| formula | symmetry | system | theory | remark | result | measured |
|---|---|---|---|---|---|---|
| monoclinic AlGaO3(100) | - | 5.2-Å-thick slab | DFT (PBE) | - | surface energy per unit area 0.57 J m⁻² | - |
| cubic Li2O(111) | #225 | 7.9-Å-thick slab | r2SCAN meta-GGA | - | conduction band minimum below the vacuum level 0.68 eV | - |
| 3C-SiC | F-43m | (110) surface, 6.2 Å film, hydrogen-capped | PBE+D3(BJ) | - | conduction band minimum below the vacuum level 2.46 eV | - |
| cubic PtSnS(001) | #198 | 9.2-Å-thick slab | DFT (PBE) | - | surface energy per unit area 0.87 J m⁻² | - |
| orthorhombic WO3 | #63 | vanadium dopant on a tungsten site, 1/8 substitution | DFT (PBE) | - | unit-cell parameter a 5.487 Å; b-axis length 5.520 Å; c 7.524 Å; average bond length at the dopant site (6 nearest neighbors) 1.926 Å; change in average atomic volume -0.941 % | - |
| Sr2AuC | - | slab model of the (001) surface, about 10 Å thick, with aluminum in place of the outermost gold | r²SCAN+D3(BJ) | - | E_vac − EF 2.30 eV | - |
| trigonal SnSi2Ge3 | #156 | B_Si (site 2 of 2), 1/8 substitution | DFT (PBEsol) | - | substitutional energy 0.88 eV | - |
| MoCoNiSi3 | R3m | (11-20) surface, 3.8 Å film | DFT (PBE) | doubtful: it includes the strain energy of another functional's geometry | surface energy per unit area 1.65 J m⁻² | - |
| InS | - | Ge substituting for In in a sheet, 25% Ge | DFT-LDA | doubtful | E_vac − EF 4.55 eV | - |
| Ga7AlAs8 | Pm | neutral As vacancy (site 6 of 6), 32-atom cell | DFT (PBEsol) | - | calculated largest Eg near the Fermi energy 0.316 eV; calculated HOMO-LUMO energy gap ΔEHL 0.000 eV | - |
| rhombohedral ordered In0.5Ga0.5N | #160 | Cd_In, 25% Cd doping | DFT (PBEsol) | - | unit-cell parameter a 3.333 Å; c 16.73 Å; average bond length at the dopant site (4 nearest neighbors) 2.170 Å; change in average atomic volume 0.049 % | - |
| rhombohedral AgCu | #166 | - | WC | - | average DOS within approximately ±0.2 eV of the Fermi level 0.277 states/eV per atom; Fermi velocity averaged over the Fermi surface 12.63 10⁵ m/s | - |
| rock-salt ScS(001) | - | 12.9-Å-thick slab | DFT (PBE) | doubtful: it includes the strain energy of another functional's geometry | surface energy per unit area 0.39 J m⁻² | - |
| CsCl-type TiFe | - | - | MACE-MPA-0 (machine-learned potential) | - | volume per atom 12.9 Å^3/atom | volume 13.18 Å³/atom (diffraction) |
| trigonal ordered Mg0.5Zn0.5O(11-20) | #156 | 8.2-Å-thick slab | DFT (PBEsol) | - | conduction band minimum below the vacuum level 3.67 eV | - |
| wurtzite GaP | P63mc | (10-10) surface, 13.4 Å film | rSCAN | doubtful: it includes the strain energy of another functional's geometry | surface energy per unit area 0.78 J m⁻² | GaP (F-43m): surface energy 2.6 J/m² (single crystal, (100) face, indentation bend fracture) |
| willemite-II Si3N4 | I-43d | neutral Si vacancy, 28-atom cell | PBE0 | - | calculated largest Eg near the Fermi energy 3.085 eV; calculated HOMO-LUMO energy gap ΔEHL 2.217 eV; net spin magnetisation per cell 4 Bohr magnetons; largest atomic spin magnetic moment 0.527 Bohr magnetons | undoped Si3N4 (amorphous): band gap 5.0 eV (approximate value) |
| monoclinic HfZr2O6 | #5 | - | DFT (PBEsol) | - | unit-cell parameter a 10.67 Å; b-axis length 6.191 Å; c 6.780 Å; ρ 3.389 g/cm^3; mean nearest-neighbor separation 1.946 Å; interaxial angle β in the conventional cell 90.00 degrees | - |
| chalcopyrite AgAlTe2 | - | - | WC | - | hole effective mass mh* harmonically averaged over directions 0.221 m₀ | - |
| ferroelectric LiTaO3(11-20) | - | 7.7-Å-thick slab | DFT (PBE) | - | conduction band minimum below the vacuum level 3.85 eV | - |
| orthorhombic ordered Sc0.5In0.25Al0.25N | #25 | neutral V_N (site 1 of 4), 32-site supercell, all Δμ = 0 relative to the elemental phases | DFT (PBEsol) | - | formation enthalpy 2.64 eV | - |
| WMoSTe3 | P3m1 | V substituting for Mo, 1 in 4 | DFT (PBEsol) | doubtful: the moment doesn't fit the electron count, so bands are partly filled on this k-mesh | net spin magnetisation per cell 0.563 Bohr magnetons; largest atomic spin magnetic moment 0.126 Bohr magnetons | - |
| monoclinic InGaScAlO6 | #8 | - | DFT (PBE) | - | ρ 4.777 g/cm^3; mean nearest-neighbor separation 1.912 Å; unit-cell parameter a 12.89 Å; b-axis length 3.225 Å; c 6.061 Å; interaxial angle β in the conventional cell 103.4 degrees | - |
| rhombohedral ordered Sc0.5In0.5N | #166 | Zr_In, in-plane biaxial strain of +1.6%, (0001) orientation (pseudocubic {111}), 1-in-7 substitution | MACE-MPA-0 (machine-learned potential) | - | substitutional energy -3.87 eV | - |